Within r²SCAN, a neutral Cu monovacancy (V_Cu) in SrCu₂GeS₄ (space group P3₂21, no. 154) is found to have a vacancy-induced change in total magnetic moment of 0.00 μB.

The (112̄1) surface plane of LuAgSn intermetallic (space group P6̄2m, no. 189) was studied in BEEF-vdW, on RPBE's structures, where its E_ads(O) from BEEF-vdW equals -2.44 eV, its BEEF-vdW-computed energy of adsorption for OOH equals 1.85 eV and its BEEF-vdW adsorption energy difference E_ads(O) − E_ads(OOH) equals -4.29 eV.

Within r²SCAN, Ag₂HgGeS₄ (space group Pc, no. 7) is found to have a calculated min. direct gap of 0.85 eV.

The (100) surface plane of TmRh₃B (thulium rhodium boride) (space group Pm3̄m, no. 221) was studied in r²SCAN, where its adsorption energy E_ads of H at the r2SCAN level equals -0.77 eV, its adsorption energy E_ads of S at the r2SCAN level equals -2.951 eV and its hydrogen adsorption energy minus sulfur adsorption energy with the r2SCAN meta-GGA functional equals 2.18 eV.

Within r²SCAN, Mg₂PtGe₂ (magnesium platinum germanide) (space group C2/m, no. 12) is found to have a cell volume per atom of 18.2 Å3/atom.

In₃GaO₆ (indium gallium oxide) (space group Ia3̄, no. 206) was studied in r²SCAN, where its magnetic moment equals 0.00 Bohr magnetons per atom.

Within r²SCAN+rVV10, the (102) surface of Zn2GeSiP4 (space group I-4) is found to have a γ_surf of 1.13 J/m^2.

Within r²SCAN, MgPt₅Ge (magnesium platinum germanide) (space group P4/mmm, no. 123) is found to have a density of 16.06 g/cm^3, a formation energy with respect to competing phases of 0 meV atom⁻¹, an E_coh of 5.40 eV per atom and a density of states at the Fermi level of 0.60 per eV per atom.

ZnS2O6F2 (space group P-3) was studied in r²SCAN+U, scaled to measurement, where its photoluminescence (PL) emission energy of divalent manganese from r2SCAN with a Hubbard U correction equals 2.01 eV.

The (112̄0) surface plane of WAl₅ intermetallic (space group P6₃22, no. 182) was studied in r²SCAN, where its γ_surf equals 1.61 J/m^2.

Within r²SCAN, Na₄AgCl₅ (sodium silver chloride) (space group I4/m, no. 87) is found to have an ε_elec from r2SCAN of 2.78.

Within r²SCAN, Tb₂Mg intermetallic (space group I4/mmm, no. 139) (remark: 4f moments left out) is found to have a magnetic moment of 0.27 Bohr magnetons per atom.

Within r²SCAN+rVV10, the tetragonal palladium monosulfide(210) surface is found to have a γ_surf of 1.21 J/m^2.

Within r²SCAN, Ta₈Os intermetallic (space group I4/mmm, no. 139) is found to have a shear modulus μ of 73 GPa and an elastic modulus of 198 GPa.

Within r²SCAN, Hf₃HgN (hafnium mercury nitride) (space group Cmcm, no. 63) is found to have a shear modulus μ of 91 GPa and an elastic modulus of 231 GPa.

Within r²SCAN+rVV10, BiScTe3 (space group R3m) is found to have a minimum anti-site pair energy of 0.08 eV.

CsAcHgTe₃ (cesium actinium mercury telluride) (space group Cmcm, no. 63) was studied in HSE06, where its calculated min. direct gap equals 1.83 eV and its calculated energy gap including spin-orbit interaction equals 1.56 eV.

ZnHfF₆ (zinc hafnium fluoride) (space group R3̄, no. 148) was studied in r²SCAN, where its compression modulus equals 13 GPa.

stannite-type CuZn₂GaS₄ was studied in HSE06, where its cell volume per atom equals 19.5 Å3/atom. In experiments on CuZn2GaS4 (I-42m), the volume is 19.03 Å³/atom (299 K, diffraction).

Within r²SCAN, Tb₂SeS (space group R3m, no. 160) is found to have a formation energy from the elements of -2.19 eV per atom.

Within r²SCAN, Sc₂Ni₃Ge₅ (scandium nickel germanide) (space group Cmc2₁, no. 36) is found to have a formation energy from the elements of -0.52 eV per atom.

CdIn₂Se₄ (cadmium indium selenide) (space group I4̄2m, no. 121) was studied in r²SCAN, where its ε_elec from r2SCAN equals 6.65.

Within r²SCAN, La₂Mg₅Ag₅ intermetallic (space group Pmmm, no. 47) is found to have a formation energy from the elements of -0.24 eV per atom.

Within HSE06, Ag3Ge5P6 (space group I-43m) is found to have a cell volume per atom of 19.9 Å3/atom. Measurements on Ag3Ge5P6 (I-43m) find a volume of 19.64 Å³/atom (diffraction).